DFT results

We ran DFT-PBE on Hg at a substitutional site in orthorhombic Ga in Cmce (1 out of 32) and found that its a is 4.500 Å, its cell parameter along the b axis is 7.882 Å, its unit-cell edge length c is 4.686 Å, its ⟨d⟩ from the doped site to its 7 NNs is 2.819 Å and its atomic volume change ΔΩ/Ω<sub>0</sub> is 1.045 %.
When α-MoTe<sub>2</sub> is calculated with rev-vdW-DF2, the a is 3.549 Å, the unit-cell edge length c is 14.10 Å, the mass per unit volume is 7.582 g/cm³, the average nearest-neighbor distance ⟨d<sub>NN</sub>⟩ is 2.739 Å and the average spacing between neighboring layers is 7.050 Å. As measured, it has a = 3.521, c = 13.966 Å (2H, XRD) and a density of 7.7 g/cm³ (hexagonal, 298 K).